Simulation summary

Crystal  Functional  Spin moment of iron [μ_B]  expt.
schreibersite (triiron phosphide)  optB86b-vdW  2.15  ordered moment 1.83 μB (for Fe, neutron diffraction)